DFT results

We ran DFT (r2SCAN) on NiSnO2 in P63/mmc (remark: not the ground state) and found that its atomic volume is 12.6 Å³ per atom.

We ran hybrid DFT (HSE06) on Cd3ZnTe3S in Pmm2 (+1% uniaxial strain along [001]) (remark: without LO-TO splitting) and found that its highest phonon wavenumber at q = 0 (without LO–TO splitting) is 253 cm⁻¹.

When NaBrF2 in P6_3/mmc (at 8 GPa) is calculated with GW (G0W0@r2SCAN), the theoretical band gap E_g is 4.84 eV.

When ZrSnO4 in Cmmm (at 8 GPa) is calculated with optB88-vdW, the atomic volume is 12.3 Å³ per atom.

When zinc-blende GaAs in F-43m is calculated with DFT-PBEsol, the atomic volume is 22.7 Å³ per atom. Experimentally, it has a volume of 22.59 Å³/atom (diffraction).

When BeZn3S4 in P-4m2 is calculated with DFT (LDA), the orientationally averaged electronic relative permittivity ε_r,∞ is 5.933, the static refractive index n(0) averaged over directions is 2.436 and the refractive index difference n_e − n_o is 0.014.

When CaIr2SiGe in I4mm is calculated with DFT-PBEsol, the atomic volume is 17.0 Å³ per atom.

When C15 NbCr2 (+0.8% uniaxial strain along [001]) is calculated with HISS+SOC, the theoretical band gap E_g is 0.00 eV.

When kesterite Ag2ZnGeS4 in I-4 (on the lattice of Ag2ZnSiS4) is calculated with hybrid DFT (HSE06), the lowest zone-center optical phonon frequency (negative if imaginary) is 31.17 cm⁻¹.

When SrMg2InSn in I4mm is calculated with MS-B86bl, the density of states within about 0.2 eV of the Fermi energy is 0.259 states/eV per atom.

We ran PET-OMat-S (machine-learned potential) on Hg5Zn2Te7 in I-4m2 and found that its C44 is 22.39 GPa, its Poisson's ratio (Voigt–Reuss–Hill average) is 0.304, its isotropic aggregate V_P is 2.838 km/s, its shear sound speed (polycrystalline) is 1.506 km/s and its elastic Debye temperature θ_D is 153.6 K.

When BeAg2SiSe4 in I-4 is calculated with SCAN+rVV10, the E_f is -0.44 eV atom⁻¹.